Computed values

Ta3NbO10 (#25); HSE06@PBE; calculated max. energy gap near EF 3.640 eV; calculated electronic gap between occupied and empty levels 3.640 eV
Ba2TiMoO6 (#123), neutral Ti(Ba), simulation box of 30 atoms; DFT-PBEsol; density of states within about 0.4 eV of the Fermi energy 0.394 states/eV per atom
InGaAlAs3, slab cut parallel to the (11-20) plane, thickness ≈ 8 Å, indices referred to the ordered cell; HSE06@PBE; calculated E_gap 1.69 eV
TiTaRe2 (#225), (110) face, 8.9-Å-thick slab; DFT (LDA) (remark: doubtful: it includes the strain energy of another functional's geometry); surface energy 3.40 J m⁻²
ScAlB2N4 (Pm); DFT-PBEsol; one-third of the trace of the high-frequency dielectric tensor 6.146; directionally averaged long-wavelength refractive index 2.479
Li2RhGa (#119), neutral V(Li) (next to 4 Ga, 4 Li and 6 Rh), (001) biaxial strain ε = -3%, 32-atom cell, relative to the pure elements; SevenNet-0 (machine-learned potential); E_f 0.93 eV
hexagonal GaP, (10-10) face, 13.4-Å-thick slab; DFT-PBE; calculated Eg^dir 1.505 eV [experiment: GaP (wurtzite, P63mc): band gap = 2.13 eV (nanostructure, 4 K)]
InGa5P3As3 (#8); PET-OMAD-S (machine-learned potential); aggregate compressional wave velocity VP 4.911 km/s; shear sound speed (polycrystalline) 2.752 km/s; Debye temperature from elastic constants 324.2 K